DFT results

Formula & Symmetry & experiment & Theory & Static ε$_r$ \\
\hline
BiInO$_3$ & R3c & BiInO3 (Pnma): static permittivity 45 (film, impedance analyser) & PBEsol & 34.0 \\